First-principles data

With DFT-r2SCAN, we obtain for a Bi$_{\mathrm{Se}}$ center (next to 1 Sn and 2 Ta) in a sheet of TaSnSSe$_3$ (8.33% Bi) (remark: doubtful) a work function φ of 5.4 eV.
With DFT-PBEsol, we obtain for the (010) surface of La2PdNiCu (space group P21/m) (6.2 Å film) a work function φ of 3.2 eV.
With DFT-HSE06, we obtain for intermetallic Ag$_3$Sn (space group I4/mmm) a theoretical energy gap of 0.0 eV. Experimentally, Ag3Sn (Pmmn) has a band gap of 0 eV (a metal, no gap).
Calculations on CoPd2NiGe8 (space group C2) with DFT-PBEsol yield an electronic DOS in a window of about ±0.4 eV centered on the Fermi energy of 0.360 states/eV per atom and an excess enthalpy over a mechanical mixture of C2 Co$_3$NiGe$_8$ and C2 Pd$_3$NiGe$_8$ of 18.91 meV/atom.
With DFT-HSE06, we obtain for P substituting for S in a sheet of GdSI (1 in 12) a theoretical maximum bandgap in the neighbourhood of the Fermi energy of 2.318 eV, a theoretical energy gap between occupied and unoccupied states of 0.838 eV, a total spin moment m$_s$ of the cell of 83 Bohr magnetons and a largest single-site spin moment (m$_{max}$) of 6.870 Bohr magnetons.
Calculations on the (10-10) surface of Cs2SnCl6 (space group P-3m1) (18.7 Å film) with HISS yield a theoretical smallest direct gap of 4.861 eV. In experiments on bulk Cs2SnCl6 (Fm-3m), the optical gap is 4.53 eV (powder, diffuse reflectance).
Calculations on Hf$_3$C$_2$Sn MAX phase with DFT-r2SCAN yield a lattice parameter a of 3.324 angstrom and a cell parameter along the c axis of 19.70 angstrom. When Hf3C2Sn (P63/mmc) is measured, a = 3.32, c = 19.61 Å.
With DFT-r2SCAN, we obtain for a Ta$_{\mathrm{Cd}}$ center in wurtzite cadmium(II) telluride (space group P6$_3$mc) (1 in 18) a lattice parameter a of 4.640 angstrom, a cell parameter along the c axis of 7.584 angstrom, a doped-site bond distance d$_{avg}$, averaged over the 4 nearest neighbours of 2.749 angstrom and a change in cell volume per atom of 0.192 %.
With vdW-DF-C09, we obtain for the (100) surface of HfNi8 (space group I4/mmm) (7.6 Å film) an electronic DOS in a window of about ±0.2 eV centered on the Fermi energy of 1.658 states/eV per atom, a spin polarisation in the vicinity of the Fermi level of -60.04 % and a largest single-site spin moment (m$_{max}$) of 0.617 Bohr magnetons.
With r2SCAN+SOC, we obtain for dinickel germanide (space group P6$_3$/mmc) an electronic DOS in a window of about ±0.4 eV centered on the Fermi energy of 0.547 states/eV per atom.
Calculations on ordered Au$_2$Si$_{0.5}$Ge$_{0.5}$O$_3$ (space group P1) with TM yield a median optical excitation energy of 5.461 eV.
With DFT-HSE06, we obtain for a neutral V$_{\mathrm{Bi}}$ center in intermetallic Sr$_2$Au$_3$Bi (space group Fmmm) (36-atom cell) an electronic DOS in a window of about ±0.4 eV centered on the Fermi energy of 0.320 states/eV per atom.
With DFT-r2SCAN, we obtain for intermetallic Co$_{21}$Ni$_2$Pt (space group Immm) an electronic DOS in a window of about ±0.4 eV centered on the Fermi energy of 0.868 states/eV per atom, a spin polarisation in the vicinity of the Fermi level of -69.88 %, a largest single-site spin moment (m$_{max}$) of 1.986 Bohr magnetons and an excess enthalpy over a mechanical mixture of Fm$\bar{3}$m Co$_7$Pt and Fm$\bar{3}$m Co$_7$Ni of 1.195 meV/atom.
Calculations on RuTlOCl$_4$ (space group C2/m) with rVV10 yield a lowest q = 0 optical phonon frequency ν$_{opt}$ (minus sign if imaginary) of 49.08 cm-1.
Calculations on a neutral V$_{\mathrm{Ga}}$ center (site 3 of 3) in intermetallic HfFe$_6$Ga$_6$ (space group Immm) (26-atom cell, from the pure elements) with PET-OMat-S (machine-learned potential) yield an energy of formation of 2.3 eV.
Calculations on the (100) surface of La$_2$NBi (space group P4/nmm) (7.2 Å film) with DFT-r2SCAN yield a surface energy σ of 1.0 J m⁻².
With r2SCAN+rVV10, we obtain for barium strontium chromium fluoride (BaSr$_2$CrF$_8$) (space group P$\bar{1}$) (remark: doubtful) an effective mass of electrons of 8.94 m_e.
With DFT-PBEsol, we obtain for a neutral As$_{\mathrm{P}}$ center (site 5 of 6) in ordered NbAs$_{0.25}$P$_{0.75}$ (space group Cm) (32-atom cell) an electronic DOS in a window of about ±0.4 eV centered on the Fermi energy of 0.272 states/eV per atom.
With PBEsol+D3, we obtain for Ba2BiSb3O8 (space group Cm) (remark: doubtful: it includes the strain energy of another functional's geometry) an E$_f$ of -1.8 eV/atom.
With r2SCAN+rVV10, we obtain for the (10$\bar{1}$0) surface of intermetallic Mg$_6$Ir$_2$Ag (space group P$\bar{3}$m1) (7.9 Å film) (remark: doubtful) an electronic DOS in a window of about ±0.2 eV centered on the Fermi energy of 0.404 states/eV per atom.
Calculations on Ba7YAu2Ga2 (space group Imma) (far pair) with SOGGA yield an electronic DOS in a window of about ±0.4 eV centered on the Fermi energy of 0.977 states/eV per atom.
With BEEF-vdW, we obtain for a Si$_{\mathrm{Ge}}$ center (3-fold site) in lanthanum cobalt germanide (La$_3$Co$_2$Ge$_4$) (space group C2/m) (1 in 12) (remark: doubtful: it includes the strain energy of another functional's geometry) a substitution energy of -0.1 eV.
Calculations on the (100) surface of intermetallic La$_2$Pd$_2$Cu (space group Immm) (6.8 Å film) with DFT-r2SCAN yield a theoretical energy gap of 0.0 eV.
With DFT-HSE06, we obtain for Rb$_2$PBr$_5$ (space group I4mm) a theoretical energy gap of 3.1 eV.
Calculations on an I$_{\mathrm{Te}}$ center in scandium copper telluride (Sc$_4$CuTe) (space group P2$_1$/m) (1 in 4) with MGGAC yield an electronic DOS in a window of about ±0.4 eV centered on the Fermi energy of 0.853 states/eV per atom.
With DFT (LDA), we obtain for the (010) surface of Ti$_2$GeO$_6$ (space group C2/c) (12.3 Å film) (remark: doubtful: it includes the strain energy of another functional's geometry) a surface energy σ of 1.6 J m⁻².
With SevenNet-l3i5 (machine-learned potential), we obtain for La2CoNiN (space group P4/mmm) a mean atomic volume of 19 A^3/atom.
Calculations on Li$_3$AcAsP (space group C2/m) with PET-OMat-S (machine-learned potential) yield a mean atomic volume of 20 A^3/atom.
With DFT (LDA), we obtain for the (11$\bar{2}$0) surface of intermetallic Rh$_3$Co$_4$ (space group R$\bar{3}$m) (6.5 Å film) a work function φ of 4.5 eV.
With DFT (LDA), we obtain for Hg$_6$ZnCd$_5$Se$_4$Te$_8$ (space group Fmm2) (remark: doubtful: it includes the strain energy of another functional's geometry) an excess enthalpy over a mechanical mixture of Pmm2 Hg$_3$Zn$_3$Se$_2$Te$_4$ and Pmm2 Hg$_3$Cd$_3$Se$_2$Te$_4$ of -0.070 meV/atom.
Calculations on KSnH (space group P21/m) with HLE16 yield a theoretical energy gap of 1.0 eV.
Calculations on the (100) surface of V-phase Sc$_2$AlSi$_2$ (19.6 Å film) with DFT-HSE06 yield a work function φ of 3.6 eV.